According to GGA-PBEsol, LaNi2P2 (I4/mmm) (at 5 GPa) has a computed band gap of 0.00 eV. As measured, LaNi2P2 (I4/mmm) at ambient pressure has a band gap of 0 eV (metallic, no gap). According to TM, HfNi4Zr (F-43m) has a computed band gap of 0.00 eV. At the r2SCAN+rVV10 level, I2Sr2Te (P-3m1) ((0001)-plane biaxial strain: +2%) shows a computed band gap of 3.08 eV. At the HSE level, Cd3MgS3Te (Pmn21) (in the MgHg3S3Te lattice) shows a computed band gap of 2.30 eV. According to PBEsol+D3(BJ), CaTlO6Br (P312) (on the lattice of CaTlO6I) has a computed band gap of 0.57 eV. At the r²SCAN level, MgHg5Se4Te2 (P3m1) (+2% biaxial strain in the (0001) plane, other dimensions held) shows a computed band gap of 0.00 eV. According to RS-DDH, BCa3O3Sb (P63/mmc) has a computed band gap of 3.33 eV. At the HSE level, thortveitite-type As2Mn2O7 (remark: not the ground state) shows a computed band gap of 2.87 eV.